Computed values

ordered Zr0.75Ti0.25Rh (No. 123), sodium dopant on a zirconium site (12-fold site), substitution level 1/12 by r²SCAN => N(E) within ~0.4 eV of E_F 0.875 states/eV per atom
Y5Ge3O (No. 193), nitrogen dopant on an oxygen site, substitution level 1/4 by r2SCAN+rVV10 => N(E) within ~0.4 eV of E_F 0.326 states/eV per atom
Mo7Cr (No. 166), copper dopant on a chromium site, substitution level 1/4 by r2SCAN+rVV10 => N(E) within ~0.4 eV of E_F 0.630 states/eV per atom
Ti3Te (No. 223), neutral tellurium-on-titanium antisite defect, periodic cell with 32 atoms by GGA-PBEsol => N(E) within ~0.4 eV of E_F 1.151 states/eV per atom
Hf3S5Te (No. 156), iodine dopant on a sulfur site (site 3 of 5), substitution level 1/20 by HSE06+D3(BJ) => N(E) within ~0.4 eV of E_F 0.207 states/eV per atom
CrMnPd6 (No. 123), antimony dopant on a chromium site, substitution level 1/4 by N12 => N(E) within ~0.4 eV of E_F 1.091 states/eV per atom, spin polarization near E_F 27.78 %, net μ_spin per cell 26.37 Bohr magnetons, maximum local spin moment 3.818 Bohr magnetons
La3NPBi(001) slab (No. 11), 9.3 Å thin film by r²SCAN => VBM depth below vacuum 2.76 eV
TiNi2Sn (Fm-3m) by N12 => N(E) within ~0.2 eV of E_F 0.654 states/eV per atom, ⟨v_F⟩ 3.008 10⁵ m/s
Sc5MnCu4 (No. 123) by r2SCAN+rVV10 => net magnetic moment μ 0.30 μB per atom
Mg3V2O8 (No. 166) by AM05 => cell volume per atom 11.0 Å3/atom
BaTi2Nb2O6 (No. 123), neutral niobium-site vacancy, 33-atom cell, chemical potentials of the pure elements by MACE-MPA-0+D3(BJ) (machine-learned potential) => formation enthalpy 1.85 eV
CaPtPdGa2 (P4/nmm), (100) surface, 8.2 Å film by r2SCAN+SOC => N(E) within ~0.2 eV of E_F 0.426 states/eV per atom
In5AlAs3Sb3 (Amm2), neutral In vacancy (5-fold site), 24-atom cell, from the pure elements by mBEEF (remark: doubtful: it includes the strain energy of another functional's geometry) => formation enthalpy 0.45 eV
CdCN2 (R-3m), Mn substituting for Cd, 1 in 13 by GAM (remark: doubtful: it includes the strain energy of another functional's geometry) => substitutional energy -0.91 eV
RbPO3 (P21/c) by HSE => lattice parameter a 6.581 Å, length of lattice vector b 4.276 Å, cell length c 13.32 Å [measured: a = 6.479 Å (printed as c of the P21/n cell, on the paper's own axes)]
FeCo4Ge, (100) film, about 15 Å thick (on the ordered crystal's own axes), with Pt for the outermost Co by r²SCAN => vacuum work function 5.02 eV
TiMoCN (P-3m1), neutral Ti-on-Mo antisite, 32-atom cell, from the pure elements by HSE (remark: doubtful: it includes the strain energy of another functional's geometry) => formation enthalpy -1.39 eV
Au3Sb2(0001) slab (No. 164), 8.2 Å thin film by r²SCAN (remark: doubtful: it includes the strain energy of another functional's geometry) => surface energy 0.96 J/m2
GeSi2(100) slab (No. 11), 11.0 Å layer with hydrogen surface passivation by HSE => VBM depth below vacuum 5.25 eV
KMnVF6(11-20) slab (No. 149), 8.2 Å thin film by r²SCAN => electron affinity (EA) 4.25 eV
SrCuGe(11-20) slab (No. 187), 8.3 Å thin film by HSE => N(E) within ~0.2 eV of E_F 0.699 states/eV per atom
rhombohedral Ba2BiTaO6 by GGA-PBEsol => lattice parameter a 6.072 Å, cell length c 14.59 Å
W4ZrTiMo2S16 (No. 38) by GFN1-xTB (tight binding) (remark: doubtful: it relaxed to a cell whose proportions differ from the given one's by over 8%) => calculated electronic band gap 0.00 eV
Cs2NaFeCl6 double perovskite (Fm-3m) by r²SCAN => net magnetic moment μ 0.50 μB per atom